Simulation summary

Crystal; Symmetry; System; Method; Remark; Atomic volume [Å³ per atom]; measured
YNb; Cm, No. 8; [100] axis strained uniaxially by -2%; MACE-MPA-0 (machine-learned potential); doubtful: it relaxed to a cell whose proportions differ from the given one's by over 8%; 24.6; -
eskolaite (chromic oxide); -; -; MACE-MPA-0 (machine-learned potential); -; 10.3; volume = 9.64 Å³/atom (diffraction)